Computed values

BiSbIBr (C2/m, no. 12) by HSE06 -> calculated E_gap 1.15 eV
NaSi₂N₃ (Cmc2₁, no. 36) by r2SCAN+rVV10 -> calculated E_gap 4.93 eV
ordered Hg₀.₂₅Zn₀.₇₅ (Pnma, no. 62) by r²SCAN -> calculated E_gap 0.00 eV
Ta₂TbSbO₈ (C2, no. 5) by r²SCAN (remark: 4f levels left out) -> calculated E_gap 2.99 eV
Zr₂LuN (R3m, no. 160) by r2SCAN+rVV10 -> calculated E_gap 0.00 eV
Mg3ZnO4 (Pmn21) by HSE06 -> calculated E_gap 4.52 eV
ordered GeTe₀.₅Se₀.₅ (R3m, no. 160) by HSE06 -> calculated E_gap 0.85 eV
Ir₂BaP₂ (P3₁21, no. 152) by evGW0 -> calculated E_gap 0.35 eV
Na₃F₅ (P-3m1, no. 164) by HSE06 -> calculated E_gap 4.32 eV
HgKr₃ (P6₃/mmc, no. 194) by HSE06 -> calculated E_gap 5.43 eV
Be2BrF3 (C2) by HSE06 -> calculated E_gap 7.07 eV
AgNbO3 (R-3) by PBE0 -> calculated E_gap 4.67 eV [experimental value: AgNbO3 (phase not stated): band gap 2.9 eV]
Tb₄N₂Se₃ (C2/m, no. 12) by HSE06 (remark: 4f levels left out) -> calculated E_gap 2.12 eV
Sr₂SeO₆Te (P2₁/m, no. 11) by r²SCAN -> calculated E_gap 3.58 eV
Li₂Cs₃GeAs₃ (P-62m, no. 189) by HSE06 -> calculated E_gap 1.60 eV
WYN₃ (R3c, no. 161) by HSE06 -> calculated E_gap 2.51 eV
HgSrO₂ (R-3m, no. 166) by HSE06 -> calculated E_gap 3.97 eV
TaNb3B4O16 (P-4m2) by HSE06 -> calculated E_gap 4.39 eV
YOs3B2 (P6/mmm) by PBEsol -> calculated E_gap 0.00 eV [experimental value: YOs3B2 (orthorhombic): band gap 0 eV (a metal, no gap)]
HgTl₃Br₅ (P4/mmm, no. 123) by HSE06 -> calculated E_gap 2.28 eV
GaGeSbTe₄ (I-4, no. 82) by HSE06 -> calculated E_gap 0.00 eV
Pt2AgH (P-3m1) by r2SCAN+rVV10 -> calculated E_gap 0.00 eV
TaNa₅O₅ (C2/c, no. 15) by HSE06 -> calculated E_gap 4.11 eV
CuAu-ordered copper indium sulfide (P-4m2, no. 115) by HSE06 -> calculated E_gap 1.12 eV [experimental value: CuInS2 (I-42d): band gap 1.5 eV (optical absorption and thermoreflectance)]